| Compound | Symmetry | experimental value | Functional | Remark | Result |
|---|---|---|---|---|---|
| As2Cs2NaSc | Ibam | - | PBE | - | net magnetization 0.00 μB per atom |
| Cs3SbSe4 | I-43m | - | r²SCAN+rVV10 | - | net magnetization 0.00 μB per atom |
| BiCdIO2 | C2/m | BiCdIO2 (alloy, I4/mmm): band gap 2.52 eV (nanostructure, optical absorption edge) | r²SCAN+rVV10 | - | calculated energy gap 2.03 eV |
| tetragonal perovskite strontium hafnium oxide | - | SrHfO3 (orthorhombic perovskite, Pnma): density 7.6 g/cm³ | r2SCAN | - | crystal density 7.63 g/cm³; energy relative to competing phases 7 meV atom⁻¹; atomization energy per atom 6.98 eV atom⁻¹ |
| HNV2 | I4_1/amd | - | r2SCAN | - | V/N 8.0 Å3/atom |
| Cu3LiSe3 | C2/m | - | r²SCAN+rVV10 | - | V/N 18.6 Å3/atom |
| Cl6Cu2Pt | C2/m | - | r²SCAN+rVV10 | - | V/N 22.9 Å3/atom |
| CeSiB3 | Cmmm | - | a learned potential, on a structure that the potential relaxed and DFT didn't | - | mean atomic volume of the structure optimised with a machine-learned potential and not with DFT 12.85 Å3/atom; energy of formation ΔEf from a machine-learned interatomic potential at the geometry optimized with that potential rather than DFT -0.566 eV atom⁻¹; MLIP energy above competing phases (MLIP-relaxed structure, no DFT relaxation) 30 meV atom⁻¹ |
| Ba3O3Si | I-42m | - | the Wannier-Mott model (on r²SCAN's masses and permittivity) | by the Wannier-Mott model | calculated exciton binding energy included in the optical gap 0.05 eV |
| Ag2Bi2Cs3Li | C2/m | - | r²SCAN+rVV10 | - | energy relative to competing phases 22 meV atom⁻¹ |
| ErFe3(BO3)4 (erbium ferroborate) | R32 | - | r²SCAN+U | 4f moments left out | net magnetization 0.00 μB per atom |
| MgCo2O4 (magnesium cobaltite) | Fd-3m | - | r²SCAN+U | - | net magnetization 0.00 μB per atom |
| Yb4Bi3 | I-43d | - | r²SCAN+rVV10 | the magnetic order is undecided | maximum local magnetic moment 0.21 μB; saturation magnetisation μ_0M_s 0.05 T; absolute spin polarisation at the Fermi level 95 %; magnetic energy difference ΔE = E_other − EFM (lowest-energy other order) -3 meV per magnetic atom |
| CoNi2Se4 | C2/m | - | r2SCAN | - | maximum local magnetic moment 1.06 μB; saturation magnetisation μ_0M_s 0.00 T; absolute spin polarisation at the Fermi level 0.0 % |
| Nb5Ir3 | P63/mcm | - | r2SCAN | - | formation energy per atom -0.42 eV atom⁻¹ |
| ClCsMoO3 | Pnma | - | r2SCAN | - | formation energy per atom -2.08 eV atom⁻¹ |